Computed values

Experimentally, MgAg (Pm-3m) has a volume of 18.16 Å³/atom (diffraction). At the PET-MAD-S 1.6 (machine-learned potential) level, rhombohedral MgAg [R3̄m] shows a volume of 18.0 Å³/atom.
At the MACE-MPA-0 (machine-learned potential) level, tetragonal ScHf₄N₅ [I4/m] shows a volume of 11.6 Å³/atom.